{"formula": "Nb1 S2 Se2 Sn1", "sg": "P-3m1", "case": "biaxially strained by +2.4% in the (0001) plane", "xc": "SG4", "density of states within about 0.2 eV of the Fermi level [states/eV per atom]": 0.410}
{"formula": "C3 Ge1 Sn1 Ti3", "sg": "Amm2", "xc": "r2SCAN", "volume [Å³/atom]": 16.2}
{"formula": "platinum indium carbide (Pt3InC)", "sg": "Pm-3m", "xc": "r2SCAN", "density [g/cm³]": 15.70, "mean distance to the nearest neighbour [Å]": 2.286, "lattice constant a [Å]": 4.223, "mean distance from the Pt site to its 2 nearest neighbours [Å]": 2.112}
{"formula": "gallium nitride (GaN)", "sg": "P4_2/mnm", "case": "at 4 GPa", "xc": "r2SCAN", "mean lattice thermal conductivity at 300 K [W/(m K)]": 157.3, "lattice thermal conductivity across the c axis at 300 K [W/(m K)]": 142.4, "lattice thermal conductivity along the c axis at 300 K [W/(m K)]": 187.1, "mean lattice thermal conductivity at 300 K with a single isotope of each element [W/(m K)]": 171.4, "measured": "GaN (P63mc): thermal conductivity = 2 W/(cm K) (single crystal, 1e+18 carriers per cm³, in the basal plane, 298 K, n-type, laser flash), thermal conductivity = 2 W/(cm K) (single crystal, 1e+18 carriers per cm³, along c, 298 K, n-type, laser flash); GaN (wurtzite, P63mc) at ambient pressure: thermal conductivity = 200 W/(m K)"}
{"formula": "CaZrBi2", "sg": "R-3m", "case": "+2.4% uniaxial strain along [1-100]", "xc": "PBEsol", "lowest optical phonon at the zone centre (negative if imaginary) [cm⁻¹]": 86.12}
{"formula": "Al1 Ga3 N1 P3", "sg": "Pmm2", "xc": "GFN1-xTB (tight binding)", "volume [Å³/atom]": 19.6}
{"formula": "sodium palladium oxide (Na2Pd3O4)", "sg": "Immm", "xc": "MACE-MPA-0 (machine-learned potential)", "energy of formation [eV/atom]": -0.95}
{"formula": "titanium oxide (TiO)", "sg": "P-6m2", "xc": "r2SCAN", "volume [Å³/atom]": 9.6, "measured": "TiO (Fm-3m): volume = 9.11 Å³/atom (diffraction)"}
{"formula": "C1 Ge3 Pb2 Zr2", "sg": "Pmm2", "xc": "r2SCAN", "volume [Å³/atom]": 26.3}
{"formula": "V-Rh-Zn-In compound V4Rh4Zn3In", "sg": "I4mm", "xc": "r2SCAN", "remark": "doubtful: the cell and its end members may not have kept one structure", "energy of mixing from VRhZn and VRhIn in the P4/nmm structure [meV/atom]": 34.85}
{"formula": "Ru-Pt-Al compound RuPt5Al6", "sg": "C2/m", "xc": "r2SCAN", "density [g/cm³]": 12.06, "mean distance to the nearest neighbour [Å]": 2.561, "lattice constant a [Å]": 8.835, "lattice constant b [Å]": 5.880, "lattice constant c [Å]": 7.260, "β of the conventional cell [°]": 115.3}
{"formula": "WSi", "sg": "P4/nmm", "xc": "PBEsol", "remark": "without LO-TO splitting", "top optical phonon [cm-1]": 385}
{"formula": "Ag6 As1 P1 S8", "sg": "Pm", "xc": "r2SCAN", "hole mass (harmonic mean over directions) [m_e]": 0.924, "energy of mixing from Ag3PS4 and Ag3AsS4 in the Pmn21 structure [meV/atom]": 0.912}
{"formula": "Ge1 Si3 Sn2", "sg": "P3m1", "case": "biaxially strained by -1.5% in the (0001) plane", "xc": "vdW-DF3-opt2", "volume [Å³/atom]": 24.9}
{"formula": "ordered Al2Se1.5S1.5", "sg": "Cm", "xc": "TASK", "remark": "doubtful", "mean electron mass [m_e]": 0.43}
{"formula": "C2 Fe1 N2 S2", "sg": "C2/m", "case": "uniaxial [100] strain of +1.5%, laterally clamped", "xc": "r²SCAN+rVV10", "remark": "not the ground state", "largest spin moment on one atom [μB]": 3.404, "energy relative to the unstrained cell [meV/atom]": 1.541, "uniaxial stress, positive in tension [GPa]": 2.002, "measured": "unstrained C2 Fe1 N2 S2 (C2/m): ordered moment = 4.95 μB (for Fe, 10 K, neutron powder diffraction)"}